{"formula": "tetragonal Pb2HfNbO6", "sg": "P4/mmm, #123", "case": "-3% uniaxial strain along [100]", "xc": "PBE", "density of states within about 0.2 eV of the Fermi level [states/eV per atom]": 0.370, "energy relative to the unstrained cell [meV/atom]": 11.87, "uniaxial stress, positive in tension [GPa]": -9.465}
{"formula": "monoclinic Bi2Sb2Se3Te3", "sg": "Cm, #8", "xc": "PBE+D3(BJ)", "lattice constant a [Å]": 15.02, "lattice constant b [Å]": 4.150, "lattice constant c [Å]": 9.394, "density [g/cm³]": 7.291, "mean distance to the nearest neighbour [Å]": 2.831, "β of the conventional cell [°]": 94.53}
{"formula": "SnGe", "sg": "P63mc", "xc": "MS2", "remark": "doubtful: it includes the strain energy of another functional's geometry", "formation energy [eV/atom]": 0.04}
{"formula": "rhombohedral In3Al2N2P3", "sg": "R3m, #160", "case": "at 2.5 GPa", "xc": "CHGNet 0.3.0 (machine-learned potential)", "remark": "doubtful: it relaxed to a cell whose proportions differ from the given one's by over 8%", "volume [Å³/atom]": 18.5}
{"formula": "orthorhombic Na4AgCl5", "sg": "Immm, #71", "case": "-1.5% uniaxial strain along [010]", "xc": "PBE", "volume [Å³/atom]": 22.6}
{"formula": "rhombohedral double perovskite Ba2BiSbO6", "case": "-0.8% biaxial strain in the (10-10) plane", "xc": "PBEsol", "lattice constant c [Å]": 14.51, "density [g/cm³]": 7.546, "mean distance to the nearest neighbour [Å]": 2.172, "shortest distance from Bi to its first shell of neighbours [Å]": 2.304, "longest distance from Bi to its first shell of neighbours [Å]": 2.312, "strain normal to the (10-10) plane [%]": 0.856, "experiment": "unstrained Ba2BiSbO6 (R-3): a = 6.057, c = 14.781 Å (diffraction)"}
{"formula": "trigonal Al2GaAs3", "sg": "P3m1, #156", "xc": "r2SCAN", "remark": "doubtful: it includes the strain energy of another functional's geometry", "formation energy [eV/atom]": -0.58}
{"formula": "LaGa2", "sg": "P6/mmm", "xc": "PBE", "remark": "doubtful", "density of states within about 0.2 eV of the Fermi level [states/eV per atom]": 0.552, "mean Fermi velocity [10⁵ m/s]": 4.583}
{"formula": "orthorhombic CaMgSi", "sg": "Pnma, #62", "case": "+2.4% uniaxial strain along [001], other dimensions held", "xc": "HSE06", "remark": "doubtful: the step to a band edge, which was taken from another method's bands, may not hold here", "calculated band gap [eV]": 0.29, "experiment": "unstrained CaMgSi (Pnma): band gap 0.26 eV (photoemission)"}
{"formula": "rhombohedral Sn2GeSiO6", "sg": "R3, #146", "xc": "PBEsol", "density [g/cm³]": 5.076, "mean distance to the nearest neighbour [Å]": 1.877, "lattice constant a [Å]": 4.855, "lattice constant c [Å]": 20.87, "mean distance from the Sn site to its 6 nearest neighbours [Å]": 2.709}
{"formula": "SnReS2Se2", "case": "sheet", "xc": "PBEsol", "density of states within about 0.2 eV of the Fermi level [states/eV per atom]": 0.229}
{"formula": "orthorhombic ZrCr3N4", "sg": "Cmmm, #65", "case": "at 6 GPa", "xc": "PBE", "lattice constant a [Å]": 5.943, "lattice constant b [Å]": 8.484, "lattice constant c [Å]": 3.052, "density [g/cm³]": 6.545, "mean distance to the nearest neighbour [Å]": 2.085, "shortest distance from N to its first shell of neighbours [Å]": 2.037}
{"formula": "Ge", "xc": "r2SCAN", "bulk modulus [GPa]": 73, "experiment": "bulk modulus 77 GPa (diamond cubic)"}
{"formula": "hexagonal Eu2Os12As7", "sg": "P-6, #174", "xc": "PBE+U", "magnetic moment [μB/atom]": 0.64}
{"formula": "monoclinic KPS3", "sg": "C2/m, #12", "xc": "PBE", "lowest optical phonon at the zone centre (negative if imaginary) [cm⁻¹]": 48.54}
{"formula": "tetragonal MgZn5P4", "sg": "P-42m, #111", "xc": "PET-OMat-S (machine-learned potential)", "formation energy [eV/atom]": -0.10}
{"formula": "monoclinic Sc4YB2N7", "sg": "Cm, #8", "xc": "PBEsol", "remark": "doubtful: it includes the strain energy of another functional's geometry", "formation energy [eV/atom]": -1.37}
{"formula": "hexagonal KLiSe2", "sg": "P6_3/mmc, #194", "case": "on the lattice of KLiS2", "xc": "LDA", "calculated smallest direct gap [eV]": 1.099}
{"formula": "trigonal CuZnS2", "sg": "P3m1, #156", "xc": "PET-MAD-S 1.6 (machine-learned potential)", "formation energy [eV/atom]": -0.60}
{"formula": "famatinite Ga3AlAs4", "xc": "PBEsol+D3", "hole mass (harmonic mean over directions) [m_e]": 0.122}
{"formula": "stishovite (SiO2)", "xc": "HSEsol", "calculated smallest direct gap [eV]": 7.166, "experiment": "optical gap 8.75 eV (single crystal, 290 K, optical absorption threshold)"}
{"formula": "orthorhombic AgAlTe2", "sg": "Amm2, #38", "xc": "PBE+D3(BJ)", "formation energy [eV/atom]": -0.09}
{"formula": "trigonal InGaP2", "sg": "P3m1, #156", "case": "+4.5% biaxial strain in the (0001) plane", "xc": "PBE", "lowest optical phonon at the zone centre (negative if imaginary) [cm⁻¹]": 48.63}
{"formula": "tetragonal CdZnTe2", "sg": "P-4m2, #115", "case": "-1.5% uniaxial strain along [100], other dimensions held", "xc": "HSE06@PBE", "calculated smallest direct gap [eV]": 1.695}
{"formula": "trigonal Ge2SbGaSe5", "sg": "P3m1, #156", "xc": "LDA", "volume [Å³/atom]": 22.1}
{"formula": "Pb2AlNbO6", "sg": "P4/mmm", "xc": "MACE-MPA-0 (machine-learned potential)", "elastic constant C44 [GPa]": 98.33, "Poisson's ratio (Hill average)": 0.268, "longitudinal speed of sound in a polycrystal [km/s]": 5.935, "transverse speed of sound in a polycrystal [km/s]": 3.342, "elastic Debye temperature [K]": 473.1}
{"formula": "Mg3SSe2", "sg": "Imm2", "xc": "SevenNet-l3i5 (machine-learned potential)", "formation energy [eV/atom]": -1.30}
{"formula": "trigonal WMoSeTe3", "sg": "P3m1, #156", "case": "at 1 GPa", "xc": "LDA", "volume [Å³/atom]": 22.4}
{"formula": "rhombohedral ErTaC2", "sg": "R-3m, #166", "xc": "SevenNet-0 (machine-learned potential)", "remark": "without LO-TO splitting", "highest zone-center phonon [cm-1]": 663}
{"formula": "orthorhombic BaSrRu2O6", "sg": "Amm2, #38", "case": "+1.5% uniaxial strain along [100], other dimensions held", "xc": "PBE", "mean distance to the nearest neighbour [Å]": 2.142, "shortest distance from O to its first shell of neighbours [Å]": 1.974, "longest distance from O to its first shell of neighbours [Å]": 2.072}
{"formula": "trigonal PbMgSeTe", "sg": "P3m1, #156", "case": "at 1.5 GPa", "xc": "revTPSS", "volume [Å³/atom]": 33.4}
{"formula": "monoclinic CaLa2TiO6", "sg": "P2_1/c, #14", "xc": "PBEsol", "shortest distance from La to its first shell of neighbours [Å]": 2.358, "longest distance from La to its first shell of neighbours [Å]": 2.945}